We ran r2SCAN on ordered MnS0.5Te0.5 in Pmn2_1, no. 31 (at a pressure of 1.5 GPa) and found that its V/N is 26 Å³ per atom.
When Cs2AuAs in Cmcm, no. 63 is calculated with AM05, the V/N is 37 Å³ per atom.
We ran r2SCAN on Pd2AgAl in P4/mmm, no. 123 and found that its V/N is 15 Å³ per atom.
When Mg2Zn3S3Se2 in Cm is calculated with BLYP, the V/N is 24 Å³ per atom.
When TiPSe in Immm, no. 71 is calculated with r2SCAN+rVV10, the V/N is 16 Å³ per atom.
We ran GAM on Mo2RhPt in Pmmm, no. 47 and found that its V/N is 15 Å³ per atom.
We ran PET-MAD-S 1.6 (machine-learned potential) on Mg4RhPd2Au in R-3m, no. 166 (+2% uniaxial strain parallel to [0001]) and found that its V/N is 16 Å³ per atom.
When cubic BAs in F-43m (+1.5% uniaxial strain along [001]) is calculated with PBEsol, the V/N is 14 Å³ per atom. Experiment gives unstrained BAs (F-43m) a volume of 13.63 Å³/atom (diffraction).
When ordered Ta2.5Nb0.5C2 in P4/m, no. 83 is calculated with BEEF-vdW, the V/N is 12 Å³ per atom.
When InSn in P4/mmm, no. 123 (-2% uniaxial strain parallel to [100]) is calculated with SevenNet-0 (machine-learned potential), the V/N is 28 Å³ per atom.
When Sc2MoGa5 in I4mm, no. 107 is calculated with r2SCAN+rVV10, the V/N is 16 Å³ per atom.
When ordered Zr3In0.5Ga0.5 in Pm-3, no. 200 is calculated with rSCAN, the V/N is 22 Å³ per atom.